Simulation summary

- gallium niobate (space group I-4): PBEsol static dielectric constant 4.3
- SiGe (space group R3), at 2.5 GPa: BLYP volume 20.8 Å³/atom
- In2GaTeSe2 (space group P3m1): PET-OMAD-S+D3(BJ) (machine-learned potential) (remark: without LO-TO splitting) highest zone-center phonon frequency 256 cm-1
- wurtzite zinc oxide (space group P6_3mc), biaxially strained by -0.75% in the (10-10) plane: r2SCAN lowest optical phonon at the zone centre (negative if imaginary) 90.72 cm⁻¹, mean lattice thermal conductivity at 300 K 49.02 W/(m K), lattice thermal conductivity across the c axis at 300 K 46.88 W/(m K), lattice thermal conductivity along the c axis at 300 K 53.30 W/(m K), mean lattice thermal conductivity at 300 K with a single isotope of each element 54.52 W/(m K); vs measured: unstrained ZnO (P63mc): thermal conductivity 60 W/(m K) (ceramic, 298 K, 0.5% porosity), thermal conductivity 55 W/(m K) (along c, 295 K, time-domain thermoreflectance); unstrained ZnO (wurtzite, P63mc): thermal conductivity 60 W/(m K) (in the basal plane)
- intermetallic IrCo2Ga3 (space group P4/mmm): HSE06 density of states within about 0.4 eV of the Fermi level 0.297 states/eV per atom, spin polarisation near the Fermi level -33.33 %, largest spin moment on one atom 1.343 μB
- ordered In0.8Al0.2P (space group R3m): GFN1-xTB (tight binding) shear modulus (Hill average) 26.64 GPa, Young's modulus (Hill average) 70.65 GPa, elastic constant C11 106.4 GPa, elastic constant C12 50.28 GPa, elastic constant C13 44.40 GPa, elastic constant C33 117.2 GPa
- BaZnSi3 (space group I-4m2): r2SCAN-L density of states within about 0.2 eV of the Fermi level 0.347 states/eV per atom
- intermetallic ZrNbZn6 (space group P4/mmm): TPSS calculated band gap 0.00 eV
- ordered Hf2In0.5Ga0.5 (space group C2/m), in the unit cell of Ti4InGa: PBEsol (remark: without LO-TO splitting) highest zone-center phonon frequency 256 cm-1
- TiMoSSe3 (space group P3m1): SCAN density of states within about 0.2 eV of the Fermi level 0.269 states/eV per atom
- LiInAs (lithium indium arsenide) (space group P-3m1), in the unit cell of LiInP: MS2 calculated smallest direct gap 0.748 eV
- InAl3N3Sb (space group Pm): r2SCAN volume 16.1 Å³/atom